La-Y-Ga compound LaYGa₂ (P4/mmm), (110) surface plane, 20.5 Å thick layer
functional: HSE06
work function φ: 3.23 eV

Hf-Ti-W compound Hf₃Ti₂W (Cmmm)
functional: HSE06
E_form: 0.17 eV atom⁻¹

Ti-In-Ga compound Ti₅InGa₂ (I4/mcm), point defect V(Ga)×, pure-element reservoirs, 32-atom supercell
functional: PET-OMat-S (machine-learned potential)
energy of formation: 2.57 eV

K2SbBr5 (C2), (001) surface, 15.7 Å film
functional: PBEsol
CBM depth below vacuum: 4.08 eV

(100)-oriented Cd₆S₅Te surface (C2), 12.6 Å thick layer
functional: WC
VBM depth below vacuum: 5.58 eV

gallium aluminum chloride (GaAlCl₄) (P2₁/c), (001) surface plane, 4.7 Å thick layer
functional: PBEsol
theoretical bandgap energy: 4.45 eV

(001)-oriented Ba₂HfS₂Se₂ surface (I4/mmm), 16.2 Å thick layer
functional: HSE06
surface energy σ: 0.27 J/m2

Mg-Au-Cu-Ga compound Mg₄AuCu₂Ga (C2/m)
functional: SOGGA
D(E) averaged from about 0.4 eV below to about 0.4 eV above E_F: 0.293 states/eV per atom

BaIrS2 (Cmcm)
functional: LAK
D(E) averaged from about 0.4 eV below to about 0.4 eV above E_F: 0.434 states/eV per atom

barium niobium oxide (Ba₅Nb₄O₁₅) (P3̄m1), point defect Zr(Nb) (3-fold site), site fraction 1/4
functional: r2SCAN
substitutional energy: 1.47 eV

AuAg5Te8 (I-4), neutral Ag vacancy (next to 4 Te), 28-atom cell, from the pure elements
functional: r2SCAN+SOC
remark: doubtful: it includes the strain energy of another functional's geometry
energy of formation: 0.38 eV

(110)-oriented fluorite-type PtSn₂ surface, 4.6 Å thick layer
functional: r2SCAN+SOC
work function φ: 4.52 eV

cobalt hafnium silicide (Co₂HfSi₂) (I4/mmm)
functional: SCAN
D(E) averaged from about 0.4 eV below to about 0.4 eV above E_F: 0.455 states/eV per atom

Sc-Rh-Pt-In compound ScRhPtIn, slab model of the (100) surface, approx. thickness 11 Å, Sn instead of the outermost In
functional: PBEsol
remark: doubtful
D(E) averaged from about 0.2 eV below to about 0.2 eV above E_F: 0.478 states/eV per atom

barium calcium uranium oxide (Ba₂CaUO₆) (P2₁/c), (010) surface plane, 12.2 Å thick layer
functional: LDA
surface energy σ: 1.26 J/m2

scandium vanadium boride (ScVB₄), slab model of the (112̄0) surface, approx. thickness 8 Å, Lu instead of the outermost Sc
functional: HSE06
work function φ: 4.23 eV

Ba₂SiTe₄ (P2₁/m), point defect Sr(Ba) (site 2 of 2), site fraction 1/8
functional: TM
theoretical largest energy gap near the Fermi level: 1.260 eV
theoretical E_gap (HOMO-LUMO): 1.260 eV

Al₂AsP (P1), point defect Si(As) (site 4 of 4), site fraction 1/8
functional: MS-B86bl
remark: doubtful: the moment doesn't fit the electron count, so bands are partly filled on this k-mesh
total spin moment per cell: 0.572 μB
largest local magnetic moment (spin contribution): 0.091 μB

Mn2AlB2 MAB phase (Cmmm)
functional: PBEsol
D(E) averaged from about 0.4 eV below to about 0.4 eV above E_F: 0.594 states/eV per atom
spin polarization ratio near the Fermi energy: 14.27 %
largest local magnetic moment (spin contribution): 0.343 μB
observed: ordered moment 0.71 μB (for Mn, 1.6 K, neutron powder diffraction)

hafnium indium nitride (Hf₂InN) (R3̄m), point defect P(N), site fraction 1/7
functional: r2SCAN
D(E) averaged from about 0.4 eV below to about 0.4 eV above E_F: 0.369 states/eV per atom

tantalum niobium carbide (TaNb₃C₂) (Pmn2₁)
functional: r2SCAN
V/N: 14.0 Å3/atom

iron silicide (Fe₅Si) (P3̄m1), (112̄0) surface plane, 3.9 Å thick layer
functional: HSE06
remark: doubtful
work function φ: 4.54 eV

titanium zinc antimonide (Ti₂ZnSb₃) (P4̄m2), point defect Au(Zn), site fraction 1/4
functional: LDA
D(E) averaged from about 0.4 eV below to about 0.4 eV above E_F: 0.671 states/eV per atom

Nb₂PdS₄Se₂ (C2/m), free-standing 2D crystal, 1 layer thick
functional: r2SCAN+D3(BJ)-ATM
D(E) averaged from about 0.2 eV below to about 0.2 eV above E_F: 0.169 states/eV per atom